When Ru3ZrC (Pm-3m) is calculated with r2SCAN meta-GGA, the energy of formation is -0.37 eV/atom.

We ran r2SCAN meta-GGA on Nb2Ca2O7 (P-1) and found that its energy of formation is -3.14 eV/atom. In experiments on Nb2Ca2O7 (P21), the formation enthalpy is -3346 kJ/mol (298.15 K).

When ZnPdCa (Pnma) is calculated with r2SCAN meta-GGA, the energy of formation is -0.65 eV/atom.

When Pt3SnBi2 (Cmcm) is calculated with r2SCAN meta-GGA, the energy of formation is -0.37 eV/atom.

When BeAg2SiSe4 (I-4) is calculated with HSE06 hybrid DFT, the energy of formation is -0.51 eV/atom.

When Sc2GeAs (Cmcm) is calculated with r2SCAN meta-GGA, the energy of formation is -1.23 eV/atom.

We ran r2SCAN meta-GGA on Zn3Ba2Si (Cm) and found that its energy of formation is -0.31 eV/atom.

We ran r2SCANh on CuInTeS (Cc) and found that its energy of formation is -0.53 eV/atom.

We ran OFR2 on Mn (Im-3m) and found that its energy of formation is 0.09 eV/atom. Experimentally, Mn (β, P4332) has a formation enthalpy of 2 kJ/mol (298 K).

We ran r2SCAN meta-GGA on Sc3Se3S (I4132) and found that its energy of formation is -2.00 eV/atom.

When CaNaBO3 (Pc) is calculated with r2SCAN meta-GGA, the energy of formation is -2.78 eV/atom.

When TiZrF6 (Fm-3m) is calculated with r2SCAN+U, the energy of formation is -3.77 eV/atom.